germanium [#92] | r2SCAN | theoretical minimum vertical gap between the valence and conduction bands: 1.70 eV
Na3Li8Er3O10 [#15] | r2SCAN | shear modulus: 74 GPa | tensile modulus: 179 GPa
InSn2Cl5 [#140] | r²SCAN+rVV10 | volume: 27.0 Å3/atom
Li2MgHfNb2W3O18 [#1] | r2SCAN | net magnetic moment μ: 0.00 μB per atom
Ga2Al5 [#164] | r2SCAN | shear modulus: 35.6 GPa | tensile modulus: 93.5 GPa
CaMgZnSbAs [#156], temperature: 300, mass of: Ca, mass: 24.3 | Boltzmann equation in PET-MAD, on a structure that the potential relaxed and DFT didn't, with Ca's mass set to 24.3 | proportion of lattice thermal conductivity due to intermode tunnelling at room temperature (Boltzmann transport, ML interatomic potential, modified mass for one element): 2.27 % | MLP-BTE ratio of four-phonon to total scattering for heat-conducting modes at room temperature, with the mass of one atomic species altered: 8.0 % | mean free path above which phonons carry half of the heat at room temperature (Boltzmann transport equation, machine-learned potential, altered mass for one element): 46.5 nm | a-axis lattice thermal conductivity at room temperature (BTE, machine-learned potential, atomic mass of one element modified): 3.97 W m-1 K-1 | lattice thermal conductivity along the b axis at room temperature from the Boltzmann transport equation using a machine-learning potential with the atomic mass of one element changed: 3.97 W m-1 K-1 | κ_lat,c (300 K, BTE, ML potential, mass substitution on one element): 2.35 W m-1 K-1
RuMo2Se4 [P-1] | r²SCAN+rVV10 | E_f: -0.66 eV atom⁻¹
Sr2Pb [#64] | r2SCAN | density: 5.51 g/cc | decomposition energy ΔE_d (compound minus competing phases): 24 meV atom⁻¹ | E_coh: 2.83 eV atom⁻¹ | DOS at the Fermi level: 0.01 per eV per atom
InTi2O5 [#12], gap: HSE06 | r²SCAN with the gap of HSE06, with independent particles | thickness for OD 3 at 193 nm: 75 nm | optical constant n of the film at a wavelength of 193 nm: 1.92 | thin-film extinction coefficient (k) at λ = 193 nm: 1.41
RaCd2Sb2 [#62], temperature: 600, bands: hse06, carriers: electrons, doping: 19 | strained cells' stresses (r²SCAN+rVV10) | longitudinal elastic modulus (AMSET input): 66 GPa
Na2TaNbO4 [#51] | HSE06 | theoretical band gap E_g: 2.30 eV
Heusler Fe2VSi | r2SCAN | volume: 11.2 Å3/atom [observed: volume = 11.15 Å³/atom (diffraction)]
aluminum orthoborate [#15], (100) surface | r2SCAN | VBM depth below vacuum: 7.20 eV
LaTiN2 [#62] | r2SCAN | E_f: -1.69 eV atom⁻¹
chromium vanadate-III | r2SCAN | net magnetic moment μ: 0.00 μB per atom
Cs3AlBi2 [Immm], (101) surface | r²SCAN+rVV10 | surface energy: 0.26 J/m2